First-principles data

PBE predicts that 3R-YCuO2 ([0001] axis strained uniaxially by +1%) has a calculated band gap of 2.7 eV. When unstrained YCuO2 (phase not stated) is measured, the optical gap is 3.5 eV. WC gives Mg2ZnO3 in P-3m1 a mean electron effective mass of 0.31 m_e. PBE predicts that ZrTi2NbSi8 in Pm has a formation energy of -0.5 eV/atom. PBEsol predicts that ordered InGa0.5Al0.5O3 in R3 has a volume of 11 Å³/atom. MS2 predicts that RuCoAl2 in I4/mmm has a calculated band gap of 0.0 eV. GFN1-xTB (tight binding) gives ordered Ge0.75Sn0.25 in P-3m1 (biaxial ε_∥ = +1.6%, (0001) plane) a lowest optical phonon at the zone centre (negative if imaginary) of 31.54 cm⁻¹. PBE+D3(BJ) predicts that wurtzite GaSb in P6_3mc (biaxial ε_∥ = -3%, (10-10) plane) (remark: without LO-TO splitting) has a highest zone-center phonon frequency of 239 cm-1. Experiment gives GaSb (F-43m) a highest zone-centre phonon of 226 cm⁻¹ (by Raman scattering, on a bulk sample). SevenNet-l3i5 (machine-learned potential) predicts that MgHfInC in P-6m2 (remark: without LO-TO splitting) has a highest zone-center phonon frequency of 506 cm-1. PBEsol predicts that Ga6N3P2As in P3m1 (-1.2% biaxial strain in the (0001) plane) has a calculated band gap of 0.0 eV. r²SCAN gives WReO6 in P4/mmm (P4/mmm symmetry prior to optimization) (remark: doubtful: it includes the strain energy of another functional's geometry) a formation energy of -2.0 eV/atom. MEAM (force field) gives CsCl-type MnNi (biaxial ε_∥ = -1.2%, (110) plane) (remark: not the ground state) an energy relative to the unstrained cell of 2.599 meV/atom and a mean in-plane stress, positive in tension of -3.057 GPa. mBJ predicts that ordered Mg0.5Zn0.5O in R-3m has a calculated band gap of 4.1 eV. In the lab, Mg0.5Zn0.5O (alloy, P63mc) shows a band gap of 4.5 eV (film). PET-OMAD-S (machine-learned potential) gives Na2InCl3 in P-3m1 a bulk modulus of 24 GPa. r²SCAN gives GaNbCS in R3m a density of 6.214 g/cm³, a mean distance to the nearest neighbour of 2.242 Å, a lattice constant a of 3.215 Å, a lattice constant c of 18.52 Å and a mean distance from the Ga site to its 3 nearest neighbours of 2.083 Å. PBE+D3(BJ) gives rhombohedral Sb2Se3 in R-3m (remark: without LO-TO splitting) a highest zone-center phonon frequency of 207 cm-1. As measured, Sb2Se3 (orthorhombic Pbnm, Pnma) has a highest zone-centre phonon of 213.3 cm⁻¹ (single crystal, Raman spectroscopy). LDA (VWN) predicts that RuCoNi2Si8 in Cmmm (+2.25% biaxial strain in the (001) plane) has a density of states within about 0.4 eV of the Fermi level of 0.283 states/eV per atom. PBEsol predicts that PtCoNi6 in P4/mmm has a volume of 11 Å³/atom. PBEsol gives L12 Pt3Ga in Pm-3m a bulk modulus of 249 GPa. PBEsol predicts that Li2Ba2Mg2O5 in P-3m1 has a hole mass (harmonic mean over directions) of 1.085 m_e. PET-OMAD-S (machine-learned potential) gives Sc2InN3 in Immm (+1.2% biaxial strain in the (001) plane) a volume of 12 Å³/atom. SevenNet-l3i5 (machine-learned potential) predicts that K2NiF4-type Cs2AgF4 in I4/mmm has a formation energy of -2.1 eV/atom. PET-OMAD-S+D3(BJ) (machine-learned potential) gives ordered Al0.2Sc0.4In0.4N in R3m an elastic constant C44 of 102.5 GPa, a Poisson's ratio (Hill average) of 0.266, a longitudinal speed of sound in a polycrystal of 7.638 km/s, a transverse speed of sound in a polycrystal of 4.314 km/s and an elastic Debye temperature of 644.6 K. PBE gives HfSnS4 in Imma (biaxial ε_∥ = -2.25%, (010) plane) a lattice constant a of 7.170 Å, a lattice constant b of 7.536 Å, a lattice constant c of 10.39 Å, a density of 5.034 g/cm³, a mean distance to the nearest neighbour of 2.564 Å and a shortest distance from Sn to its first shell of neighbours of 2.590 Å. PBEsol gives Rb3GaO3 in C2/m a volume of 20 Å³/atom. PBEsol predicts that Zn2CdO3 in Cmc2_1 (biaxial ε_∥ = +2%, (001) plane) has a calculated smallest direct gap of 0.212 eV. HSE06@PBE gives SrIn2S4 in Cccm a calculated band gap of 3.1 eV. CHGNet 0.3.0 (machine-learned potential) predicts that HfWCo in Fmmm (biaxial ε_∥ = -0.75%, (100) plane) has a volume of 16 Å³/atom. r2SCAN+D3(BJ) predicts that BiSb3SeTe5 in Cm (biaxial ε_∥ = -3%, (001) plane) has a calculated band gap of 0.4 eV. PET-OMat-S (machine-learned potential) gives TaVO5 in Pmn2_1 ((100) plane strained biaxially by +3%, remaining dimensions unchanged) an energy relative to the unstrained cell of 21.00 meV/atom and a mean in-plane stress, positive in tension of 7.464 GPa. rev-vdW-DF2 gives klockmannite CuSe in P6_3/mmc ([0001] axis strained uniaxially by +2%) a calculated band gap of 0.0 eV. PBE+U predicts that KCoNb2O7 in Pmc2_1 has a lattice constant a of 10.92 Å, a lattice constant b of 5.190 Å and a lattice constant c of 5.271 Å. PET-OMat-S (machine-learned potential) predicts that Fe7Mn in Cmmm has a lowest optical phonon at the zone centre (negative if imaginary) of 53.49 cm⁻¹.